DFT results

[hybrid DFT (HSE06)] stannite-type copper cadmium tin sulfide: calculated band gap = 1.07 eV [experiment: band gap = 1.38 eV]
[vdW-DF-cx] TiHf2Ga [P4/mmm], on the lattice of TiNb2Ga (remark: doubtful): mean Fermi velocity = 2.305 10⁵ m/s
[DFT (r2SCAN)] MgO [R-3m]: volume = 9.4 Å³ per atom [experiment: MgO (Fm-3m): volume = 9.35 Å³/atom (300 K, diffraction)]
[DFT (r2SCAN)] K2NiF4-type dicalcium silicate, -1% biaxial strain in the (100) plane: energy relative to the unstrained cell = 2.316 meV/atom, mean in-plane stress, positive in tension = -3.571 GPa
[PET-MAD-S 1.6 (machine-learned potential)] In3P2As [Imm2]: elastic Debye temperature = 262.2 K
[rVV10] Mo3HfS7Te [P3m1]: bulk modulus = 53 GPa
[HSE12s] YTiCu2 [P4/mmm] (remark: doubtful): volume = 18.2 Å³ per atom
[PET-OMat-S (machine-learned potential)] VPdGa2 [P4/mmm]: bulk modulus = 137 GPa